SnSe₂ (space group I4/mmm) by optB88-vdW (remark: doubtful) -> D(E) averaged from about 0.2 eV below to about 0.2 eV above E_F 0.664 states/eV per atom
WMn₂ (space group Fd3̄m) by DFT-PBEsol -> D(E) averaged from about 0.2 eV below to about 0.2 eV above E_F 1.173 states/eV per atom, Hill shear modulus 136.2 GPa, Hill-averaged Young's modulus 358.9 GPa, elastic constant C11 488.8 GPa, elastic constant C12 247.6 GPa, elastic constant C44 147.7 GPa
Hf₃Ni₂Ga (space group P4/mmm) by HISS -> D(E) averaged from about 0.2 eV below to about 0.2 eV above E_F 0.572 states/eV per atom
alpha-Ta, -1.2% [111] uniaxial strain by r²SCAN+SOC -> D(E) averaged from about 0.2 eV below to about 0.2 eV above E_F 1.307 states/eV per atom, Fermi velocity averaged over the Fermi surface 5.936 10⁵ m/s, Drude plasma energy ħω_p averaged over directions 8.722 eV, basal-plane Drude plasma energy ħω_p 8.711 eV, c-axis Drude plasma frequency 8.744 eV, mean ρ_0 × λ over crystal directions 4.344 10⁻¹⁶ Ω m² [measured: unstrained Ta (Im-3m): plasma energy 6.2 eV]
SrPb₂Bi (space group P4/mmm), ε_biax = -0.8% in the (110) plane by hybrid DFT (HSE06) -> D(E) averaged from about 0.2 eV below to about 0.2 eV above E_F 0.513 states/eV per atom, Fermi velocity averaged over the Fermi surface 6.608 10⁵ m/s, strain-induced change in total energy 0.913 meV per atom, average in-plane stress (σ_xx + σ_yy)/2 (tensile > 0) -0.561 GPa
LaAgZn₂ (space group F4̄3m), in the unit cell of ScAgZn₂ by DFT (r2SCAN) -> D(E) averaged from about 0.2 eV below to about 0.2 eV above E_F 0.282 states/eV per atom, Fermi velocity averaged over the Fermi surface 5.755 10⁵ m/s, Drude plasma energy ħω_p averaged over directions 3.906 eV, mean ρ_0 × λ over crystal directions 21.35 10⁻¹⁶ Ω m²
CoNi₃ (space group R3̄m), ε_biax = +1.6% in the (0001) plane by DFT (r2SCAN) -> D(E) averaged from about 0.2 eV below to about 0.2 eV above E_F 1.123 states/eV per atom, Fermi velocity averaged over the Fermi surface 3.287 10⁵ m/s, spin polarization near the Fermi level -75.00 %, highest spin magnetic moment among all atomic sites 1.960 Bohr magnetons, strain-induced change in total energy 8.256 meV per atom, average in-plane stress (σ_xx + σ_yy)/2 (tensile > 0) 7.217 GPa [measured: unstrained CoNi3 (alloy, Fm-3m): ordered moment 1.9 μB (for Co, neutron diffuse scattering)]
Zn₃Al (space group C2/m) by hybrid DFT (HSE06) -> D(E) averaged from about 0.2 eV below to about 0.2 eV above E_F 0.259 states/eV per atom, Fermi velocity averaged over the Fermi surface 14.52 10⁵ m/s
γ''-NbNi₃ (space group I4/mmm) by DFT (LDA) -> D(E) averaged from about 0.2 eV below to about 0.2 eV above E_F 0.419 states/eV per atom, Fermi velocity averaged over the Fermi surface 4.033 10⁵ m/s
MgAuZn₂Se₄ (space group I4̄2m), ε_biax = -1.2% in the (001) plane by r²SCAN+SOC -> D(E) averaged from about 0.2 eV below to about 0.2 eV above E_F 0.566 states/eV per atom, strain-induced change in total energy 1.112 meV per atom, average in-plane stress (σ_xx + σ_yy)/2 (tensile > 0) -0.638 GPa
Ti4ZnInN2 (space group P-6m2) by r²SCAN+rVV10+SOC -> D(E) averaged from about 0.2 eV below to about 0.2 eV above E_F 0.447 states/eV per atom
Zr₄Si₂CN (space group P3̄m1) by DFT (LDA) -> D(E) averaged from about 0.2 eV below to about 0.2 eV above E_F 0.384 states/eV per atom
InGaBi₂ (space group Pmm2), in the unit cell of InGaSb₂ by DFT-PBEsol -> D(E) averaged from about 0.2 eV below to about 0.2 eV above E_F 0.404 states/eV per atom, Fermi velocity averaged over the Fermi surface 10.05 10⁵ m/s
Ta₂Rh₂In (space group I4/mmm) by optB88-vdW -> D(E) averaged from about 0.2 eV below to about 0.2 eV above E_F 0.713 states/eV per atom
RuSbAs (space group Pmn21), on the lattice of NiSbAs by DFT (r2SCAN) -> D(E) averaged from about 0.2 eV below to about 0.2 eV above E_F 0.688 states/eV per atom
Rh₂As (space group Fm3̄m) by DFT-PBEsol -> D(E) averaged from about 0.2 eV below to about 0.2 eV above E_F 0.348 states/eV per atom, Fermi velocity averaged over the Fermi surface 7.996 10⁵ m/s, Drude plasma energy ħω_p averaged over directions 6.254 eV, mean ρ_0 × λ over crystal directions 10.30 10⁻¹⁶ Ω m²